{"compound": "tetragonal ordered MoGe0.5Si1.5", "space_group": "P4/mmm, #123", "method": "BEEF-vdW", "volume per atom [Å³ per atom]": 14.0}
{"compound": "tetragonal KNa2AsS4", "space_group": "I-42m, #121", "method": "optPBE-vdW", "volume per atom [Å³ per atom]": 26.5}
{"compound": "tetragonal CaAgSbO4", "space_group": "I-4, #82", "system": "at the lattice parameters of CaAgAsO4", "method": "vdW-DF-cx", "remark": "doubtful: it relaxed to a cell whose proportions differ from the given one's by over 8%", "theoretical E_g [eV]": 0.49}
{"compound": "orthorhombic CsRb3C4N4", "space_group": "Fmm2, #42", "method": "r²SCAN", "heat of formation [eV per atom]": -0.41}
{"compound": "Sr4SnTe5", "space_group": "R-3m", "method": "BLYP", "remark": "doubtful: it includes the strain energy of another functional's geometry", "heat of formation [eV per atom]": -1.51}
{"compound": "tetragonal MnFe2Al3", "space_group": "P4/mmm, #123", "system": "pressurized to 4 GPa", "method": "r²SCAN", "volume per atom [Å³ per atom]": 11.9}
{"compound": "tetragonal AlBP2", "space_group": "P-4m2, #115", "system": "pressurized to 4 GPa", "method": "r²SCAN", "theoretical minimum direct band gap [eV]": 0.971}
{"compound": "orthorhombic Sr3MgO4", "space_group": "Cmmm, #65", "method": "r²SCAN", "heat of formation [eV per atom]": -2.79}
{"compound": "trigonal Zn2Al7", "space_group": "P-31m, #162", "method": "GGA-PBEsol", "remark": "doubtful", "N(E) within ~0.2 eV of E_F [states/eV per atom]": 0.355}
{"compound": "cubic PdSn2", "space_group": "Fm-3m, #225", "method": "r²SCAN", "volume per atom [Å³ per atom]": 22.7, "experiment": "PdSn2 (I41/acd): volume 21.37 Å³/atom (diffraction)"}
{"compound": "CaIr2Ge2", "space_group": "Fmmm", "method": "MS-PBEl", "N(E) within ~0.4 eV of E_F [states/eV per atom]": 0.289}
{"compound": "tetragonal Mg3GeSe4", "space_group": "I-42m, #121", "system": "at the lattice parameters of Mg3SnSe4", "method": "HSE06", "theoretical minimum direct band gap [eV]": 2.635}
{"compound": "tetragonal MgIrZn2", "space_group": "I4/mmm, #139", "method": "HSE06", "remark": "without LO-TO splitting", "top zone-centre optical mode [cm-1]": 295}
{"compound": "rhombohedral Ta2Co3Ni", "space_group": "R-3m, #166", "method": "EAM (force field)", "volume per atom [Å³ per atom]": 12.9}
{"compound": "tetragonal AgCuHgGeS4", "space_group": "I-4, #82", "method": "r²SCAN", "remark": "without LO-TO splitting", "top zone-centre optical mode [cm-1]": 366}
{"compound": "hexagonal Ni3InSn2", "space_group": "P6/mmm, #191", "system": "(0001) in-plane biaxial strain of +3%, no out-of-plane cell relaxation", "method": "GGA-PBEsol", "lowest optical-branch frequency at the BZ center (negative for an imaginary mode) [cm-1]": 84.51}
{"compound": "orthorhombic ordered Mg0.75Zn0.25O", "space_group": "Pmm2, #25", "system": "ε_biax = +3% in the (001) plane", "method": "HSE06", "theoretical E_g [eV]": 3.52}
{"compound": "Bi2O2BrI", "space_group": "P4mm", "method": "r2SCAN+D3(BJ)", "direction-averaged hole mass m_h (harmonic mean) [m0]": 0.690}
{"compound": "ScAuO2", "space_group": "R-3m", "system": "+2% biaxial strain in the (0001) plane", "method": "AM05", "energy relative to the unstrained structure [meV atom⁻¹]": 7.025, "average in-plane stress (tensile positive) [GPa]": 4.008}
{"compound": "cubic Pt7Te", "space_group": "Fm-3m, #225", "method": "GGA-PBEsol", "ρ [g/cm³]": 19.60, "mean NN distance [angstrom]": 2.818, "cell length a [angstrom]": 7.969, "mean distance between the platinum site and the 12 closest atoms [angstrom]": 2.818}
{"compound": "monoclinic Ag2Ga2TeSe3", "space_group": "C2, #5", "method": "MACE-MPA-0 (machine-learned potential)", "volume per atom [Å³ per atom]": 27.2}
{"compound": "monoclinic Rb4AuICl2", "space_group": "P2/m, #10", "method": "r2SCAN+SOC", "theoretical E_g [eV]": 3.51}
{"compound": "tetragonal MgCd4SeS4", "space_group": "I-4, #82", "method": "PBEsol+D3(BJ)", "volume per atom [Å³ per atom]": 24.6}
{"compound": "hexagonal Sc2Sn", "space_group": "P63/mmc, #194", "system": "at the lattice parameters of Ti2Sn", "method": "GGA-PBEsol", "theoretical E_g [eV]": 0.00}